Computed values

Measurements on BiTe (P-3m1) find a formation enthalpy of -34 kJ/mol (298 K, EMF of concentration cells). When BiTe (P-3m1) is calculated with vdW-DF-cx, the heat of formation is -0.2 eV per atom.
When Ni₄Bi₃LaO₁₂ (P1) is calculated with r2SCANh, the heat of formation is -1.5 eV per atom.
We ran HSE06+D3 on Au₂HgGeSe₃S (Cm) and found that its heat of formation is -0.1 eV per atom.
We ran B3LYP on Si₁₅CS₃₂ (I4̄) and found that its heat of formation is -0.6 eV per atom.
We ran HSE06 on MgCu₂SiSe₂S₂ (C2) and found that its heat of formation is -0.8 eV per atom.
We ran r2SCAN on GeSeS (P2₁/c) and found that its heat of formation is -0.4 eV per atom.
When RbTaP₂O₈ (C2/m) is calculated with r2SCAN, the heat of formation is -2.7 eV per atom.
When GdLiTe₂ (R3̄m) is calculated with r2SCAN+rVV10, the heat of formation is -1.5 eV per atom.
When CdSiSb2 (I-42d) is calculated with r2SCAN+rVV10, the heat of formation is 0.0 eV per atom.
When GaPt₈ (I4/mmm) is calculated with r2SCAN, the heat of formation is -0.2 eV per atom.
We ran r2SCAN on Sc₄TeSe₃ (Pmmm) and found that its heat of formation is -1.6 eV per atom.
We ran r2SCAN+rVV10 on Nd₇Se₈ (Fm3̄m) and found that its heat of formation is -2.2 eV per atom.
When Nb2PdTe6 (P-31m) (no spin) is calculated with r2SCAN+rVV10, the heat of formation is -0.3 eV per atom.
When Ba3ZnTiWO9 (P3m1) is calculated with HSE06, the heat of formation is -2.7 eV per atom.
When Sc6Ni2Pd (P-3m1) is calculated with r2SCAN, the heat of formation is -0.4 eV per atom.
When ScRhZn (Pnma) is calculated with r2SCAN, the heat of formation is -0.7 eV per atom.